First-principles data

MgAl2Se4 in Pnma / r²SCAN+rVV10 / E_form -1.15 eV per atom
BaSn2AsN in P-1 / DFT-r2SCAN / E_form -0.45 eV per atom
RbAlSiTe4 in I222 / DFT-r2SCAN / E_form -0.64 eV per atom
orthorhombic O4SeTe in Pmc21, No. 26 / r²SCAN+rVV10 / E_form -0.93 eV per atom
face-centered cubic Pt / DFT-r2SCAN / E_form 0.00 eV per atom
hexagonal AlOs3Tc4 in P-6m2, No. 187 / DFT-r2SCAN / E_form -0.06 eV per atom
RhSbS3 in Pnma / vdW-DF3-opt2 / E_form -0.47 eV per atom
Co2Sb2O5 in C2/m / r²SCAN+U+rVV10 / E_form -1.30 eV per atom
monoclinic F6FeMnV in C2, No. 5 / r²SCAN+U / E_form -2.79 eV per atom
Mn9Te2Cl16 in Pnnm / r²SCAN+rVV10 / E_form -1.49 eV per atom
orthorhombic Fe2GeO5 in Pmc21, No. 26 / DFT-HSE06 / E_form -1.67 eV per atom
rhombohedral B3Ga7 in R-3m, No. 166 / DFT-r2SCAN / E_form 0.18 eV per atom
triclinic Lu2NiO4 in P-1, No. 2 / r²SCAN+U / E_form -3.05 eV per atom
orthorhombic RhSbSe in Pmn21, No. 31, no spin / r²SCAN+rVV10 / E_form -0.63 eV per atom
rhombohedral CrPdSe3 in R-3, No. 148 / r²SCAN+rVV10 / E_form -0.54 eV per atom
monoclinic Ga2O3 / DFT-r2SCAN / E_form -2.09 eV per atom [observed: formation enthalpy -1090 kJ/mol, or -2.26 eV/atom (monoclinic beta)]
orthorhombic CrF4Mn3O2 in Ibca, No. 73 / r²SCAN+U / E_form -2.47 eV per atom
cubic MoNbTi2 in F-43m, No. 216 / DFT-r2SCAN / E_form -0.04 eV per atom
monoclinic Ca2La2O5 in C2/m, No. 12 / DFT-r2SCAN / E_form -3.38 eV per atom
cubic F6Fr2RbSc in Fm-3m, No. 225 / DFT-r2SCAN / E_form -3.54 eV per atom
monoclinic Ge3LaSc2 in C2/c, No. 15 / DFT-r2SCAN / E_form -0.74 eV per atom
Cs2CuO2 in P6/mmm / r²SCAN+U+rVV10 / E_form -0.92 eV per atom
tetragonal AuIn2Zr2 in I41/amd, No. 141 / DFT-r2SCAN / E_form -0.36 eV per atom
tetragonal SiTe4 in P-4, No. 81 / DFT-r2SCAN / E_form 0.03 eV per atom